DFT results

DFT-PBE predicts that Al2AsP (Pmmm) (3 + 3 superlattice) has an energy of formation of -0.27 eV per atom.
DFT-PBEsol gives MgNaAs (#129) an energy of formation of -0.62 eV per atom.
DFT-r2SCAN gives ScAlB2N4 (P3m1) (1 + 1 superlattice) a hole mass (harmonic mean over directions) of 0.821 m_e.
rSCAN predicts that CuNi2Pt (#156) has a net moment of 0.37 μB per atom.
PET-OMAD-S (machine-learned potential) gives ordered Al0.5Ga0.5N (#26) (superlattice with 3/3 periodicity) a volume of 10.9 Å³ per atom.
DFT-PBE predicts that ZrSc2As2S2 (#47) has a theoretical band gap of 0.00 eV.
rev-vdW-DF2 predicts that PtSnSe2S2 (#11) (superlattice with 2/2 periodicity) has a mean electron mass of 0.38 electron masses.
PBE+D3(BJ) gives an ultrathin sheet of Y2Te2Se (double layer, interlayer rotation 180°, Te at the Y top site) a theoretical smallest direct gap of 1.320 eV.
DFT-PBE gives Cd2ZnMgO4 (#8) (superlattice with 1/1 periodicity) a volume of 14.5 Å³ per atom.
PBE0@PBE gives MgGeO3 (#8) a theoretical band gap of 2.75 eV. As measured, MgGeO3 (Pbca) has an optical gap of 5.68 eV (polycrystal, 295 K, diffuse reflectance).
DFT-PBE predicts that HfTaNb2C4 (P-6m2) (1 + 1 superlattice) has a volume of 13.6 Å³ per atom.
DFT-PBE predicts that IrPtCo2Si4 (Pm) (1 + 1 superlattice) has a volume of 13.3 Å³ per atom.
DFT-PBEsol gives ordered Mo0.5W0.5O3 (#99) (superlattice with 1/1 periodicity) an energy of formation of -2.08 eV per atom.
PET-OMAD-S (machine-learned potential) predicts that Pb4GeCSn2 (#115) (superlattice with 3/3 periodicity) has a volume of 30.9 Å³ per atom.
PET-OMAD-S+D3(BJ) (machine-learned potential) gives ZrPbO3 (#99) a volume of 14.1 Å³ per atom. When ZrPbO3 (Pbam) is measured, the volume is 14.25 Å³/atom (300 K, diffraction).
DFT-PBEsol gives SnIn5Cu2 (#99) a density of states within about 0.4 eV of the Fermi level of 0.369 states/eV per atom.
MACE-MPA-0 (machine-learned potential) predicts that an ultrathin sheet of Ce2TeI2 (remark: doubtful: it includes the strain energy of another functional's geometry) has an energy of formation of -1.43 eV per atom.
PET-MAD-S 1.6 (machine-learned potential) predicts that ZrTaGe2 (Pmmm) has an energy of formation of -0.30 eV per atom.
PET-OMAD-S (machine-learned potential) gives VTi2ZrGe4 (#47) an energy of formation of -0.45 eV per atom.
DFT-PBE predicts that ordered In0.75Al0.25As (#38) has a volume of 28.0 Å³ per atom.
DFT-PBEsol predicts that LaScLu2O6 (P3m1) (1 + 1 superlattice) has a theoretical band gap of 3.42 eV.
DFT-PBE gives TiHfCN (#6) (superlattice with 2/2 periodicity) a mean distance from N to its 6 nearest neighbours of 2.240 Å and a mean distance from C to its 6 nearest neighbours of 2.225 Å.
DFT-PBEsol gives RbYF4 (R-3m) an energy of formation of -3.71 eV per atom.
DFT-PBEsol predicts that Cd4S2TeSe (Pm) (1 + 1 superlattice) has a volume of 27.9 Å³ per atom.
PW91 gives Cd2AgAuMg2 (#187) a density of states within about 0.4 eV of the Fermi level of 0.277 states/eV per atom.
DFT-PBEsol gives NbTaSrLi2O7 (#123) (superlattice with 2/2 periodicity) a volume of 11.7 Å³ per atom.
PET-OMat-S (machine-learned potential) gives Ta2N (R-3m) a volume of 13.5 Å³ per atom.
SCAN predicts that GaIn3Se2S2 (#156) (remark: doubtful: it includes the strain energy of another functional's geometry) has an energy of formation of -0.67 eV per atom.
vdW-DF gives CsCl-type MgLi a theoretical band gap of 0.00 eV.
PET-OMat-S (machine-learned potential) predicts that Ir6LuDyB4 (#191) (superlattice with 1/1 periodicity) has an energy of formation of -0.69 eV per atom.
DFT-PBEsol predicts that ordered Zr0.5Ti0.5Si (#11) (superlattice with 2/2 periodicity) has a volume of 16.0 Å³ per atom.
DFT-r2SCAN predicts that WMoGe2Si2 (#38) (superlattice with 1/1 periodicity) has a density of states within about 0.4 eV of the Fermi level of 0.143 states/eV per atom.